1. shortite Na₂Ca₂(CO₃)₃: hybrid DFT (HSE06) atomic volume 12.2 Å³ per atom [experimental value: volume 12.12 Å³/atom (diffraction)]